First-principles data

r²SCAN gives NaGdSe2 [R-3m] (-2.4% biaxial strain in the (0001) plane, other dimensions held) a lowest optical-branch frequency at the BZ center (negative for an imaginary mode) of 116.2 1/cm.
PET-OMAD-S (machine-learned potential) gives Sr4BiAs [Cmcm] (remark: without LO-TO splitting) a maximum zone-center phonon frequency (no LO-TO splitting) of 154 1/cm.
r²SCAN predicts that TaW [Cmme] has a mean atomic volume of 16.8 Å³/atom.
MACE-MPA-0 (machine-learned potential) gives LaZrCo2Sn2 [P-3m1] an incompressibility of 107 GPa.
r²SCAN predicts that zinc-blende InSb [F-43m] has a mean atomic volume of 35.2 Å³/atom. Experiment gives InSb (F-43m) a volume of 34.12 Å³/atom (diffraction).
HSE06+D3(BJ) gives TaSnSSe3 [P3m1] (+3% shear strain between [11-20] and [1-100]) a computed electronic band gap of 0.00 eV.
PBEsol gives IrPdSi2 [Pmc21] a lowest optical-branch frequency at the BZ center (negative for an imaginary mode) of 93.03 1/cm, an electron-phonon coupling strength λ of 0.395 and a conduction-electron mean free path at 300 K of 5.867 nm.
MS0 predicts that MgGeO3 (magnesium metagermanate) [R32] (remark: doubtful) has a reciprocal of the direction-averaged inverse hole effective mass of 2.469 m_e.
PET-OMat-S (machine-learned potential) predicts that Na2MnSnSTe3 [Cm] has an incompressibility of 20 GPa.
r²SCAN predicts that Ba2CuSi [R3m] (lattice parameters set to Ba2PtSi values) has an electron-phonon resistivity at 300 K of 59.0 uOhm cm.
CHGNet 0.3.0 (machine-learned potential) predicts that NbW [Cmmm] has a mean atomic volume of 17.1 Å³/atom.
rev-vdW-DF2 gives 3R-tungsten disulfide [R3m] (+1.2% uniaxial deformation along [11-20]) a lattice constant a of 3.177 Å, a lattice constant c of 18.49 Å, a crystallographic density Dx of 7.588 g cm⁻³, an average distance from each atom to its closest neighbor of 2.414 Å, a shortest bond length from W to its first coordination sphere of 2.413 Å and a largest W–ligand distance in the first coordination shell of 2.424 Å. In experiments on unstrained WS2 (3R, R3m), a = 3.16, c = 18.45 Å and the density is 7.73 g/cm³.
HSE06 predicts that CsKTlTaSe4 [I222] has a computed electronic band gap of 3.11 eV.
Stillinger-Weber (force field) predicts that zinc-blende cadmium sulfide (+2.4% uniaxial deformation along [111]) has a strain-induced change in total energy of 4.882 meV/atom and an applied uniaxial stress (σ > 0 for tension) of 2.622 GPa.
HSEsol gives AlB2N3 [Imm2] (-1.5% uniaxial deformation along [010]) a computed electronic band gap of 4.32 eV.
PBEsol predicts that Sr3CdIn2 [P4/mmm] has an electronic density of states near the Fermi level (within about 0.2 eV) of 0.629 states/eV per atom, an isotropic shear modulus μ (Hill approximation) of 19.51 GPa, an E_Hill of 48.18 GPa, a second-order elastic constant C11 of 45.27 GPa, a second-order elastic constant C12 of 20.56 GPa and a second-order elastic constant C13 of 24.25 GPa.
HSE06+D3(BJ) predicts that GaAlTeS2 [Cmc21] has an average electron effective mass of 0.48 m_e.
PBEsol predicts that ordered AgInSe0.5S1.5 [C2] has an incompressibility of 60 GPa.
HSE06 predicts that SnSe2 (tin diselenide) [I-42d] (-4.5% uniaxial deformation along [110]) has a computed electronic band gap of 2.24 eV. Experimentally, unstrained SnSe2 (1T layered hexagonal (trigonal), P-3m1) has a band gap of 1.0 eV (optical absorption).
PBEsol gives SnPb3S8 [R-3] a mean atomic volume of 26.4 Å³/atom.
HSE06 gives Hf2ScN [P63/mmc] (-1.2% uniaxial deformation along [11-20]) a mean atomic volume of 17.6 Å³/atom.
AFQMC predicts that ZnTe (zinc telluride) has a mean atomic volume of 28.2 Å³/atom. When it is measured, the volume is 28.22 Å³/atom (diffraction).
optB88-vdW predicts that YIn [Cmcm] has an electronic density of states near the Fermi level (within about 0.2 eV) of 1.122 states/eV per atom and an average Fermi velocity of 2.892 10⁵ m/s.
SCAN gives ordered Sn0.5Ge0.5 [P-6m2] (-3% uniaxial deformation along [0001]) an electronic density of states near the Fermi level (within about 0.2 eV) of 0.046 states/eV per atom.
LDA predicts that Ga3Al2BAs6 [P3m1] (+1.6% equibiaxial strain in (0001)) has a strain-induced change in total energy of 5.584 meV/atom and a mean biaxial stress (tension positive) of 2.624 GPa.
SevenNet-l3i5+D3(BJ) (machine-learned potential) gives CsAcSe2 [P63/mmc] a lowest optical-branch frequency at the BZ center (negative for an imaginary mode) of 25.78 1/cm.
LDA gives wurtzite magnesium selenide (+2% equibiaxial strain in (0001)) a mean atomic volume of 26.4 Å³/atom.
EAM (force field) gives L12 TiPt3 [Pm-3m] (-1% uniaxial strain along [111]) a lowest optical-branch frequency at the BZ center (negative for an imaginary mode) of 91.47 1/cm.
optB88-vdW gives Ba2PtAu [Amm2] a mean atomic volume of 31.1 Å³/atom.
r²SCAN predicts that V2InN [P63/mmc] has an E_form of -0.70 eV per atom.
r²SCAN gives MgBeSi2As4 [I-4] an average electron effective mass of 0.38 m_e.
r²SCAN gives ScIn2N3 [P-3m1] (-0.5% equibiaxial strain in (0001)) a computed electronic band gap of 1.64 eV.